Calculated properties

TaSi4C5 (R3m) by WC → density of states within about 0.2 eV of the Fermi level 0.274 states/eV per atom
Sr2AlNbO6 (P4/mmm) by PW91 → electron effective mass 0.41 m_e
VS2, sheet, +2% biaxial strain in its plane by HSE06 → electron affinity 6.12 eV
Ti2InS4I (P4/mmm) by PBEsol+SOC → density of states within about 0.2 eV of the Fermi level 0.771 states/eV per atom
Sn2Si6CGe7 (P3m1) by PBE → computed band gap 0.00 eV
AlGaScN3 (I4mm), (001) plane strained biaxially by -1% by PBEsol → lowest optical phonon at the zone centre (negative if imaginary) 152.2 cm⁻¹
ordered In0.375Ga0.5Al0.125As (Pm), (001) plane strained biaxially by -2% by PBE → energy relative to the unstrained cell 7.883 meV/atom, mean in-plane stress, positive in tension -2.411 GPa
MgKSb (P4/nmm) by rSCAN (remark: doubtful) → hole mass (harmonic mean over directions) 0.559 m_e
ordered Zr0.5Ti0.5CoP (P-4m2) by LDA (remark: without LO-TO splitting) → highest zone-center phonon 402 cm-1
PdCo (R-3m), (10-10) plane strained biaxially by +1.5% by MACE-MPA-0 (machine-learned potential) → energy relative to the unstrained cell 5.709 meV/atom, mean in-plane stress, positive in tension 4.403 GPa
Hf2AgScO6 (I-42m) by PET-OMat-S (machine-learned potential) → volume 12.6 Å³/atom
Cs2Pb2H3Br3 (Pmm2) by revPBE (remark: doubtful) → hole mass (harmonic mean over directions) 0.280 m_e
SnGe4Si (Imm2), (001) plane strained biaxially by +2% by SevenNet-l3i5 (machine-learned potential) → volume 25.3 Å³/atom
PdZrSi2 (Pmc2_1) by PET-OMat-S (machine-learned potential) → lowest optical phonon at the zone centre (negative if imaginary) 70.29 cm⁻¹
TaLaMg2O6 (R-3), (0001) plane strained biaxially by +2% by PBEsol → strain normal to the (0001) plane -1.313 %
Mo3TlTe3 (P63/m), -1% biaxial strain in the (10-10) plane by PBEsol → volume 24.8 Å³/atom [experiment: unstrained Mo3TlTe3 (P63/m): volume = 25.20 Å³/atom (diffraction)]
orthorhombic tridymite (SiO2) (C222_1), -1% axial strain in the [100] direction by PBEsol → electron effective mass 0.55 m_e [experiment: SiO2 (amorphous): electron mass = 0.5 m_e (film, tunnelling effective mass, thermally grown thin oxide, Fowler-Nordheim tunnelling)]
NbMoS2Se2 (P-6m2) by PBE (remark: doubtful: it includes the strain energy of another functional's geometry) → formation energy -0.84 eV/atom
Ru3VZr2Si3 (Amm2), ε = +4.5% along [001], all other strain components zero by PBEsol (remark: doubtful) → largest spin moment on one atom 0.914 μB
SbBN2 (C2/m), under biaxial strain of +2.4% in the (100) plane, other dimensions fixed by rVV10 → energy relative to the unstrained cell 18.24 meV/atom, mean in-plane stress, positive in tension 8.218 GPa
Ti3CN2 (P-3m1), (0001) plane strained biaxially by +1% by CHGNet 0.3.0 (machine-learned potential) (remark: without LO-TO splitting) → highest zone-center phonon 562 cm-1
Cu2PF (P-4m2) by vdW-DF-cx (remark: doubtful: it relaxed to a cell whose proportions differ from the given one's by over 8%) → volume 13.7 Å³/atom
SnSi2Ge3 (Imm2), (001) plane strained biaxially by -2.4% by MACE-MPA-0 (machine-learned potential) → volume 23.3 Å³/atom
PtNiCo2 (I4/mmm) by PBEsol → volume 11.7 Å³/atom
Sn3Sb5 (P4mm) by PBE → density 6.586 g/cm³, mean distance to the nearest neighbour 2.916 Å, lattice constant a 6.102 Å, lattice constant c 6.534 Å, mean distance from the Sn site to its 6 nearest neighbours 3.145 Å
ordered GeS1.5Te0.5 (P3m1) by PBE+D3(BJ) → density 4.844 g/cm³, mean distance to the nearest neighbour 2.518 Å, lattice constant a 3.430 Å, lattice constant c 12.41 Å, mean distance from the Ge site to its 6 nearest neighbours 2.574 Å
VMo2N3 (Cmc2_1) by MACE-MPA-0 (machine-learned potential) → shear modulus (Hill average) 155.9 GPa, Young's modulus (Hill average) 406.6 GPa, Poisson's ratio (Hill average) 0.304, longitudinal speed of sound in a polycrystal 8.231 km/s, transverse speed of sound in a polycrystal 4.369 km/s, elastic Debye temperature 682.8 K
CdCs2Se2O6 (R-3m), (10-10) plane strained biaxially by +0.75% by HSE06@PBE → computed smallest direct gap 5.737 eV
Si2O3H2 (R-3) by PET-OMAD-S+D3(BJ) (machine-learned potential) → volume 11.5 Å³/atom [experiment: volume = 12.80 Å³/atom (29 K, diffraction)]
RbOH (Cmcm), (001) plane strained biaxially by -2% by PBE (remark: without LO-TO splitting) → highest zone-center phonon 3708 cm-1
Ge2Sb2Te5 (Cm), (001) plane strained biaxially by +1% by SevenNet-l3i5 (machine-learned potential) → energy relative to the unstrained cell 1.380 meV/atom, mean in-plane stress, positive in tension 0.676 GPa
Cr2ZrN3 (P-3m1) by PBEsol → density of states within about 0.2 eV of the Fermi level 0.377 states/eV per atom, spin polarisation near the Fermi level 18.13 %